Calculated properties

1. Sn3Ir2RhZr3 (P-62c): r²SCAN formation energy per atom -0.85 eV atom⁻¹
2. WVB2 (Amm2): GGA-PBE atomic volume 9.8 Å³ per atom
3. VCr2O6 (Cmcm): r2SCAN+U calculated minimum direct band gap 0.79 eV
4. Ni3CaO6 (C2/m), compare: mixture: PBEsol against the same mixture E(compound) − E(competing-phase mixture) in PBEsol -2 meV/atom
5. CuOs2Hf2Sc2 (I4mm): r²SCAN calculated energy gap 0.00 eV
6. Li2AgSn (Fm-3m): the RPA on formation and cohesion (on r2SCAN's orbitals) (remark: from white Sn) formation energy E_f at the RPA level -0.29 eV atom⁻¹
7. Cu3Au-type Pt3Sc: GGA-PBE atomic volume 16.1 Å³ per atom [measured: volume = 15.45 Å³/atom (diffraction)]
8. UY2Te6 (Immm): GGA-PBE magnetic moment per atom 0.00 μB/atom
9. PtNa2S2 (Cmc21): GGA-PBE formation energy per atom -0.88 eV atom⁻¹
10. alpha-GaLiO2: r²SCAN atomic volume 8.8 Å³ per atom [measured: GaLiO2 (Pna21): volume = 10.75 Å³/atom (diffraction)]
11. MgPbSiTe4 (I-4): r2SCAN+rVV10 formation energy per atom -0.41 eV atom⁻¹
12. TlMoO3 (Fd-3m): r²SCAN magnetic moment per atom 0.18 μB/atom